DFT results

compound  space group  system  functional  remark  result  experiment
MgPt15Si24  P3m1  dilute Mg solute  r²SCAN  with the Mg on Si  dopant heat of solution ΔH_sol -1.31 eV; enthalpy of solution of the dopant at saturation -0.20 eV; volume change per dopant atom 3.6 Å³; vacancy–solute binding energy Eb -0.30 eV  -
Cu2ZnSnTe3Se  P1  -  HSE  -  calculated band gap Eg 0.6 eV  -
delta′-niobium(III) nitride  P6_3/mmc  -  GGA-PBEsol  -  volume 10 Å³ per atom  volume 10.55 Å³/atom (diffraction)
Pt5AgSi  P4/mmm  (113) surface  GGA-PBEsol  -  WF 5.3 eV  -
LiBiBr4  P2/c  -  G0W0 with spin-orbit coupling  -  calculated band gap Eg 3.4 eV  -
YScSe3  Cmcm  neutral vacancy on the scandium sublattice (V(Sc)), Sc-rich chemical potentials  r²SCAN  -  formation energy E_f 6.2 eV  -
defect chalcopyrite ZnGa2Se4  I-4  -  r2SCAN+rVV10  -  elongation of the Wulff polyhedron 1.05; flatness of the equilibrium crystal shape 1; Wulff area fraction of the main facet family 45 %; area-weighted mean surface energy from the Wulff construction 0.65 J/m^2; formation energy of a 5 nm nanoparticle -0.638 eV atom⁻¹; Wulff crystal sphericity 0.95  -
MgCdZn2Te4  I-42m  -  r2SCAN+rVV10  -  crystal density 5.22 g/cm^3; decomposition energy (negative if stable) 17 meV/atom; crystal binding energy relative to isolated atoms 2.70 eV atom⁻¹  -
Cs2LiSbCl6  Fm-3m  -  r2SCAN+rVV10  -  bulk modulus B 26 GPa  -
Hf3HgC  Cmcm  -  r²SCAN  -  ΔEf -0.6 eV atom⁻¹  -
calcite-type indium(III) borate  -  -  r2SCAN, quasi-harmonic to first order  -  mean linear thermal expansion coefficient at 300 K from r2SCAN 4.9 ppm/K; mean αL (r²SCAN, 300–1000 K) 6.2 ppm/K; r2SCAN Grüneisen parameter γ at 300 K 0.96; isochoric temperature derivative of pressure at 300 K from r2SCAN 2.40 MPa/K; axial thermal expansivity along a at T = 300 K from r²SCAN 1.2 ppm/K; axial thermal expansivity along b at T = 300 K from r²SCAN 1.2 ppm/K  -
ZnGa2GeN4  I-42m  -  HSE  -  calculated band gap Eg 3.0 eV  ZnGa2GeN4 (alloy, P63mc): band gap 3.02 eV
Cs3SnTe3  C2/c  (111)-oriented surface  r2SCAN+rVV10  -  ionization potential 3.8 eV  -
SrAu2Ga  Pnma  neutral Ga vacancy  r²SCAN  -  net moment change per monovacancy (ΔM_vac) 0.00 Bohr magnetons  -
2H-carborundum  P6_3mc  aluminum replacing silicon (Al(Si))  the study of a defect (r2SCAN, against HSE06's band edges)  -  mid-gap defect formation energy in the most favourable chemical-potential limit 0.44 eV  -
Cs2Pd3S4  Fmmm  -  HSE  -  calculated smallest direct gap 2.49 eV; calculated band gap in the presence of spin-orbit coupling 2.36 eV  -